{"formula": "Pb2SiGeN4", "sg": "P3m1, No. 156", "case": "-1% biaxial strain in the (0001) plane", "xc": "PBE+D3(BJ)", "lattice constant a [Å]": 3.150, "lattice constant c [Å]": 14.42, "density [g/cm³]": 7.654, "mean distance to the nearest neighbour [Å]": 1.927, "shortest distance from Pb to its first shell of neighbours [Å]": 2.249, "longest distance from Pb to its first shell of neighbours [Å]": 2.253}
{"formula": "In", "sg": "Pm-3m, No. 221", "measured": "In (I4/mmm): volume = 26.14 Å³/atom (diffraction)", "xc": "PET-MAD-S 1.6 (machine-learned potential)", "volume [Å³/atom]": 28}